formula  space group  system  functional  result  lab value
ordered Sr$_{0.5}$Ca$_{0.5}$O  P4/mmm, No. 123  pH: 7  a Pourbaix diagram (r²SCAN, with tabulated energies of ions and oxides)  aqueous decomposition free energy ΔG$_{pbx}$ at 1.23 V and pH 7 0.92 eV per atom; fraction of non-O, non-H atoms dissolved or released as gas at pH 7 and 1.23 V 100 %; volume of O-bearing solid corrosion products normalized to the volume of material consumed (pH 7, 1.23 V) 0.0  -
CaSnN2  Pna21  -  HSE06  calculated bandgap energy 2.5 eV  CaSnN2 (R-3m): band gap 2.3 eV (UV-vis diffuse reflectance)
LiZn$_{5}$BeAl$_{3}$As$_{2}$S$_{8}$  P1, No. 1  -  r2SCAN  calculated bandgap energy 3.0 eV  -
CoVO4  P2/c  -  r²SCAN+U  surface V_O formation energy -0.20 eV  -
ordered Mg$_{0.5}$Zn$_{0.5}$O  Pmc2$_{1}$, No. 26  -  r²SCAN+rVV10  conduction-band density of states effective mass 0.30 m_e; density of states effective mass of holes m$_{dh}$ 5.89 m_e; smallest vertical gap to the next band up among states near the conduction band edge 4.00 eV; electron effective mass in the lightest direction 0.30 m_e; largest principal value of the conduction-band effective mass tensor 0.32 m_e; abs(E$_{c}$↑ − E$_{c}$↓) 0.00 eV  -
FrSm63  Fm-3m  -  PBEsol  B$_{0}$ 39 GPa  -
TaThGaSrN3  Cmcm, No. 63  -  r2SCAN  D$_{calc}$ 8.54 g/cm3; energy above the convex hull of competing phases -33 meV per atom; E$_{coh}$ per atom 6.11 eV per atom; total DOS at the Fermi energy 0.26 per eV per atom  -
CaThB4C4  P4/mnc  -  r2SCAN  calculated bandgap energy 0.0 eV  -
Fe$_{2}$Ge  P$\bar{3}$m1, No. 164  -  r2SCAN  B$_{0}$ 135 GPa  -
AuHf$_{18}$Sn$_{5}$O$_{48}$  P2, No. 3  -  r2SCAN  V/N 12 Å^3/atom  -
Zr$_{5}$CdP$_{4}$Te$_{2}$  P$\bar{3}$m1, No. 164  -  r2SCAN  net magnetization 0.0 Bohr magnetons per atom  -
Ba$_{4}$(CN$_{2}$)$_{2}$N  C2/m, No. 12  -  HSE06  calculated bandgap energy 0.0 eV  -
YSc2TlN  P4/mmm  -  r2SCAN  formation enthalpy -1.1 eV per atom  -
LuTeBr  Pmmn  -  HSE06  net magnetization 0.0 Bohr magnetons per atom  -
MgGe2Te2  P-3m1  (10-12) surface  r²SCAN+rVV10  work function 4.7 eV  -
BaMg$_{2}$O$_{3}$  Immm, No. 71  magnesium-site chromium (CrMg)  the study of a defect (r²SCAN, against HSE06's band edges)  defect formation energy for a midgap Fermi level, minimized over the allowed atomic chemical potentials -0.12 eV  -
ZnGa$_{2}$GeN$_{4}$  P$\bar{4}$2m, No. 111  -  r2SCAN  V/N 11 Å^3/atom  -
TiNaKGeO5  P4/nmm, No. 129  -  HSE06  calculated direct band gap 5.32 eV; calculated energy gap including spin-orbit interaction 5.20 eV  -
Mg$_{30}$SnSe$_{32}$  Pm$\bar{3}$m, No. 221  -  r²SCAN+rVV10  B$_{0}$ 65 GPa  -
TaSbO$_{5}$  Cc, No. 9  -  r2SCAN  D$_{calc}$ 7.70 g/cm3; energy above the convex hull of competing phases -17 meV per atom; E$_{coh}$ per atom 5.76 eV per atom  -
SmNi3Ge3  I4/mmm  -  r2SCAN  formation enthalpy -0.5 eV per atom  -
SrSn(111) slab  Cmcm, No. 63  -  r2SCAN  surface formation energy 0.5 J/m2  -
Co$_{3}$Rh$_{8}$Ge$_{4}$  P4/mmm, No. 123  -  r2SCAN  calculated bandgap energy 0.0 eV  -
spinel Lu$_{2}$CdSe$_{4}$  -  -  r²SCAN+rVV10  D$_{calc}$ 6.80 g/cm3; energy above the convex hull of competing phases -5 meV per atom; E$_{coh}$ per atom 4.75 eV per atom  density 6.7 g/cm³ (spinel)